Computed values

Al$_{4}$Se$_{3}$Te$_{3}$ (P2/m, No. 10), +1.5% (001) biaxial strain by PBE+D3(BJ) → longest Te–neighbour distance in the first coordination sphere 2.883 angstrom, strain perpendicular to the (001) plane -1.691 %
MoSnInYS$_{8}$ (I$\bar{4}$m2, No. 119) by PET-MAD-S 1.6 (machine-learned potential) → lowest ω$_{opt}$(Γ) (< 0 if imaginary) -70.84 cm^-1
Ni4GeSi3 (R3), -1.5% biaxial strain in the (10-10) plane by PBE → c 7.895 angstrom, density 6.874 g/cm3, avg. NN distance r$_{NN}$ 2.376 angstrom, shortest Ge–X distance (X in the first shell) 2.421 angstrom, longest Ge–neighbour distance in the first coordination sphere 2.512 angstrom, strain perpendicular to the (10$\bar{1}$0) plane 1.758 %
LiNaTe$_{2}$ (P6$_{3}$/mmc, No. 194), -1.5% (0001) biaxial strain by PBE → V/N 28.1 Å3/atom
rock-salt lead(II) selenide, -2% (001) biaxial strain by PBEsol → V/N 27.9 Å3/atom; vs expt.: unstrained PbSe (Fm-3m): volume 28.67 Å³/atom (298 K, diffraction)
sodium hexafluoronickelate(III) (P2$_{1}$/c, No. 14) by PBE+U → formation energy from the elements -2.62 eV atom⁻¹
PtSSe (C2/m, No. 12) by PBE+D3(BJ) → V/N 18.8 Å3/atom
TaSF$_{2}$ (P4/mmm, No. 123), +2% (001) biaxial strain by PBEsol → V/N 19.9 Å3/atom
disilicon dinitride oxide (Cmc2$_{1}$, No. 36), -1.5% (010) biaxial strain by PBE+D3(BJ) → computed direct band gap 6.248 eV
Pt$_{2}$Ti$_{2}$GeSi (Pmn2$_{1}$, No. 31), uniaxially strained by +1% along [010] by PBEsol → V/N 15.0 Å3/atom
Mo$_{2}$TaN$_{3}$ (P$\bar{3}$m1, No. 164) by r²SCAN → V/N 10.2 Å3/atom
GaInAsSb (P3m1, No. 156), -0.8% (10$\bar{1}$0) biaxial strain by SevenNet-l3i5 (machine-learned potential) → E(ε) − E(0) 0.808 meV/atom, average in-plane normal stress (+ tensile, − compressive) -0.534 GPa